{"compound": "copper", "system": "(001) thin film, thickness of about 11 Å, with substitution of the outermost Cu by Ir", "method": "optB86b-vdW", "E_vac − E_F [eV]": 5.87}
{"compound": "ordered Ge₀.₂₅Si₀.₇₅", "space_group": "P2₁/m, no. 11", "system": "point defect P_{Ge} (next to 3 Ge and 1 Si), doped with 12.5% phosphorus", "method": "r²SCAN", "a [Å]": 6.729, "unit cell dimension b [Å]": 3.854, "c lattice constant [Å]": 12.69, "mean distance between the dopant and its 4 nearest neighbours [Å]": 2.383, "relative change in volume per atom [%]": -0.647}
{"compound": "Li2O", "space_group": "Fm-3m", "system": "(311) surface, 12.6 Å film", "method": "HSE06@PBE", "valence band maximum below the vacuum level [eV]": 5.50}
{"compound": "ordered In₀.₅Al₀.₂₅Ga₀.₂₅P₀.₇₅As₀.₂₅", "space_group": "Pm, no. 6", "method": "rSCAN", "calculated band gap [eV]": 0.75}
{"compound": "intermetallic Ta₆SnPb", "space_group": "Pm-3, no. 200", "method": "PBEsol", "largest normal-mode wavenumber at the simulation cell's Brillouin-zone center [cm⁻¹]": 184.7}
{"compound": "InGa", "space_group": "Pm-3m", "system": "neutral Ga vacancy, 32-atom cell, Ga-rich", "method": "PET-OMAD-S (machine-learned potential)", "E_form [eV]": 0.11}
{"compound": "niobium phosphide (110) surface", "space_group": "I4₁md, no. 109", "system": "10.6 Å thin film", "method": "PBEsol", "E_vac − E_F [eV]": 3.95}
{"compound": "W₂MoS₆ (tungsten molybdenum sulfide)", "space_group": "Cm, no. 8", "system": "isolated sheet, number of layers: 2", "method": "LDA", "remark": "doubtful", "E_vac − E_CBM [eV]": 4.25}
{"compound": "SnGeO4", "space_group": "Pmn21", "system": "(100) surface, 4.6 Å film", "method": "HSE06@PBE", "E_vac − E_CBM [eV]": 6.67}
{"compound": "HfWO₄ (hafnium tungsten oxide)", "space_group": "P2₁, no. 4", "method": "r²SCAN", "remark": "doubtful: it includes the strain energy of another functional's geometry", "formation enthalpy [eV/atom]": -2.78}
{"compound": "TiCrO4", "space_group": "Pmn21", "system": "(100) surface, 7.3 Å film", "method": "PBEsol", "surface energy [J/m^2]": 1.26}
{"compound": "ordered W₀.₅Mo₀.₅S₂", "space_group": "P-3m1, no. 164", "system": "vanadium substituting for molybdenum, substitution level 1/8", "method": "PBE+D3(BJ)", "ΔE_sub [eV]": 0.06}
{"compound": "HfSn2S5Se", "space_group": "Cm", "system": "sheet, 2 layers", "method": "rev-vdW-DF2", "remark": "doubtful", "E_vac − E_CBM [eV]": 5.88}
{"compound": "Sn3SiGe3C", "space_group": "P3m1", "method": "PBEsol", "volume [Å³ per atom]": 23.5}
{"compound": "rocksalt sodium fluoride (001) surface", "system": "6.9 Å thin film", "method": "revPBE+D3(BJ)", "valence band maximum below the vacuum level [eV]": 6.67}
{"compound": "intermetallic ScCoSn (110) surface", "space_group": "Fmmm, no. 69", "system": "4.6 Å thin film", "method": "PBE", "calculated band gap [eV]": 0.00}
{"compound": "Pd₂LiAsO₄", "space_group": "P4/nmm, no. 129", "method": "PBE", "effective mass of electrons [m₀]": 0.56}
{"compound": "ordered ZrGe₀.₅Si₀.₅O₄", "space_group": "I-4, no. 82", "system": "point defect Ge_{Zr}⁰ (site 2 of 2), simulation box of 24 atoms", "method": "HSE03", "calculated energy of the lowest unoccupied state relative to the highest occupied state [eV]": 2.722}
{"compound": "ordered Ge₀.₂₅Si₀.₇₅O₂", "space_group": "Immm, no. 71", "system": "point defect Bi_{Ge}, substitution level 1/4", "method": "r²SCAN", "calculated width of the largest electronic gap close to E_F [eV]": 2.223, "calculated energy of the lowest unoccupied state relative to the highest occupied state [eV]": 0.160}
{"compound": "Suzuki-type MgLi₆Cl₈", "space_group": "Fm-3m, no. 225", "system": "point defect V_{Cl}⁰ (5-fold site), 30-site supercell, all Δμ = 0 relative to the elemental phases", "method": "PW91", "E_form [eV]": 4.94}
{"compound": "tantalum pentoxide (010) surface", "space_group": "Cmmm, no. 65", "system": "19.7 Å thin film", "method": "LAK", "valence band maximum below the vacuum level [eV]": 5.90}
{"compound": "SnSiO4", "space_group": "Pmn21", "system": "(100) surface, 6.0 Å film", "method": "RPBE", "remark": "doubtful: it includes the strain energy of another functional's geometry", "surface energy [J/m^2]": 0.35}
{"compound": "GaScGeSiO₇", "space_group": "P1, no. 1", "system": "point defect B_{Ge}, substitution level 1/4", "method": "r²SCAN", "a [Å]": 4.708, "unit cell dimension b [Å]": 5.216, "c lattice constant [Å]": 5.229, "mean distance between the dopant and its 4 nearest neighbours [Å]": 1.478, "relative change in volume per atom [%]": -2.508}
{"compound": "delta′-Ti2N", "space_group": "I41/amd", "method": "PET-OMAD-S (machine-learned potential)", "volume [Å³ per atom]": 12.3, "expt.": "volume = 12.58 Å³/atom (diffraction)"}